DFT results

When orthorhombic Cr2 Ge1 Mo1 in Ama2 is calculated with DFT-PBEsol, the V/N is 13 A^3/atom. We ran DFT-r2SCAN on monoclinic Al1 Co1 Ni1 Si2 in Pm and found that its V/N is 12 A^3/atom. When In in Im-3m is calculated with PET-OMat-S (machine-learned potential), the V/N is 28 A^3/atom. Experimentally, In (I4/mmm) has a volume of 26.14 Å³/atom (diffraction). We ran MACE-MPA-0 (machine-learned potential) on cubic Er1 O6 Pb2 Sb1 in Fm-3m and found that its V/N is 15 A^3/atom. When tetragonal C1 O2 in P4<sub>2</sub>/mnm is calculated with r2SCAN+rVV10+SOC, the V/N is 13 A^3/atom. Measurements on C1 O2 (Pa-3) find a volume of 14.82 Å³/atom (150 K, diffraction). We ran PET-OMAD-S (machine-learned potential) on IrCu2Al4 in Cmmm (at 4.5 GPa) and found that its V/N is 14 A^3/atom. When cubic C<sub>4</sub>H<sub>12</sub>Br<sub>4</sub>FeP in F-43m (at 0.5 gigapascals) is calculated with HSE06+D3, the V/N is 15 A^3/atom. We ran DFT-r2SCAN on orthorhombic Au2 Cu3 Pd3 in Cmmm and found that its V/N is 14 A^3/atom. We ran SCAN on orthorhombic Pt1 Sn1 Te4 in Imma and found that its V/N is 31 A^3/atom. We ran DFT-r2SCAN on rhombohedral Mo6 Ta1 in R-3m and found that its V/N is 16 A^3/atom. We ran DFT-PBEsol on C14 ZrMn2 in P63/mmc (spins ferromagnetic) and found that its V/N is 14 A^3/atom. When orthorhombic Ba1 Bi2 Ca4 O2 in Pmm2 is calculated with DFT-r2SCAN, the V/N is 26 A^3/atom. When MgAgAlSe3 in Cm (Cm order with 71% unlike pairs) is calculated with DFT-r2SCAN, the V/N is 25 A^3/atom. When tetragonal Br5 Cl1 Ge1 Rb2 in I4mm is calculated with DFT-PBEsol, the V/N is 31 A^3/atom. We ran DFT-r2SCAN on L12 NbRu<sub>3</sub> (uniaxial strain ε = -2.4% along [110]) and found that its V/N is 14 A^3/atom. We ran DFT-PBEsol on orthorhombic Cd1 Pb1 Se4 Sn2 in Cmme and found that its V/N is 26 A^3/atom. We ran DFT-HSE06 on CaGe2O5 in P-1 and found that its V/N is 11 A^3/atom. As measured, it has a volume of 11.35 Å³/atom (diffraction). When Ni2AuSn2 in P3m1 is calculated with DFT-PBEsol, the V/N is 17 A^3/atom. When monoclinic Ag3 Au8 in C2/m ((001)-plane biaxial strain: -3%) is calculated with EAM (force field), the V/N is 17 A^3/atom. When monoclinic Cl6 K2 Pu1 in C2/m is calculated with DFT-r2SCAN, the V/N is 30 A^3/atom. Experiment gives it a volume of 31.14 Å³/atom (diffraction). We ran HISS on V7Co in Im-3m and found that its V/N is 12 A^3/atom. When tetragonal Bi1 Cu1 S2 in I-42d is calculated with HSE03, the V/N is 25 A^3/atom. When Bi1 Cu1 S2 (Pnma) is measured, the volume is 21.85 Å³/atom (diffraction). When IrPtCu2Al2 in Fmm2 is calculated with DFT-PBEsol, the V/N is 14 A^3/atom. When InSbTe2 in P4/mmm is calculated with MACE-MPA-0 (machine-learned potential), the V/N is 32 A^3/atom. We ran r2SCAN+rVV10 on trigonal Al1 In1 O5 Sc2 in P3m1 and found that its V/N is 13 A^3/atom. When orthorhombic C1 Si1 Sn3 in Ima2 is calculated with PET-OMAD-S (machine-learned potential), the V/N is 20 A^3/atom. We ran DFT-PBEsol on orthorhombic B2 Ba1 In2 O7 in Cmcm and found that its V/N is 14 A^3/atom. When Rh8Co in I4/mmm (at 8 GPa) is calculated with DFT-PBEsol, the V/N is 13 A^3/atom. When antipolar orthorhombic HfO<sub>2</sub> (uniaxial strain ε = -1% along [100]) is calculated with DFT-PBEsol, the V/N is 11 A^3/atom. In experiments on unstrained HfO2 (Pbca), the volume is 11.04 Å³/atom (diffraction). We ran DFT-PBEsol on trigonal F6 Li1 Ti1 Tl1 in P312 ((0001)-plane biaxial strain: +1.5%) and found that its V/N is 16 A^3/atom. We ran DFT-HSE06 on cubic Bi1 Li3 O4 in I-43m and found that its V/N is 10 A^3/atom. We ran SevenNet-0 (machine-learned potential) on cubic Cs2 O6 Rb1 Rh1 in Fm-3m and found that its V/N is 21 A^3/atom.